First-principles data

Compound; Space group; Case; Functional; Result; measured
tetragonal Heusler Rh2CoSb; -; -; PBEsol; "lattice constant a 3.950 Å; lattice constant c 7.270 Å; density 11.32 g/cm³; mean distance to the nearest neighbour 2.684 Å"; a = 4.039, c = 7.105 Å (tetragonal D022 Heusler, single crystal, diffraction)
MgZnO2; P3m1; -; r2SCAN; "lattice constant a 3.262 Å; lattice constant c 5.130 Å; density 4.273 g/cm³; mean distance to the nearest neighbour 1.972 Å; shortest distance from Mg to its first shell of neighbours 1.962 Å; longest distance from Mg to its first shell of neighbours 1.980 Å"; -
Li5HF4; R-3m; -; r2SCAN; "lattice constant a 2.813 Å; lattice constant c 34.59 Å; density 2.347 g/cm³; mean distance to the nearest neighbour 1.990 Å"; -
chalcopyrite copper gallium telluride; -; uniaxial strain ∥ [110]: -0.5%; HSE06; "lattice constant a 6.048 Å; lattice constant c 12.06 Å; density 5.848 g/cm³; mean distance to the nearest neighbour 2.603 Å; shortest distance from Te to its first shell of neighbours 2.591 Å; longest distance from Te to its first shell of neighbours 2.642 Å"; unstrained CuGaTe2 (chalcopyrite, I-42d): a = 6 Å (300 K), density = 5.99 g/cm³
orthorhombic Ti5Co6Cu; Immm, #71; uniaxial strain ∥ [001]: +1.5%; r2SCAN; "lattice constant a 4.053 Å; lattice constant b 6.030 Å; lattice constant c 12.22 Å; density 7.298 g/cm³; mean distance to the nearest neighbour 2.480 Å; shortest distance from Ti to its first shell of neighbours 2.446 Å"; -
MgGeZnSe3; P3m1; at 1 GPa; HSE06; "lattice constant a 3.865 Å; lattice constant c 9.421 Å; density 5.439 g/cm³; mean distance to the nearest neighbour 2.709 Å; shortest distance from Mg to its first shell of neighbours 2.725 Å; longest distance from Mg to its first shell of neighbours 2.728 Å"; -
orthorhombic K2VCl3F; Immm, #71; spin-unpolarized; r2SCAN; "lattice constant a 4.005 Å; lattice constant b 4.831 Å; lattice constant c 16.06 Å; density 2.720 g/cm³; mean distance to the nearest neighbour 2.523 Å"; -
tetragonal Sc5SiTe4; I4/m, #87; under biaxial strain of +4.5% in the (001) plane; r2SCAN; "lattice constant a 9.662 Å; lattice constant c 5.683 Å; density 4.778 g/cm³; mean distance to the nearest neighbour 2.745 Å; shortest distance from Sc to its first shell of neighbours 2.617 Å; longest distance from Sc to its first shell of neighbours 3.486 Å"; -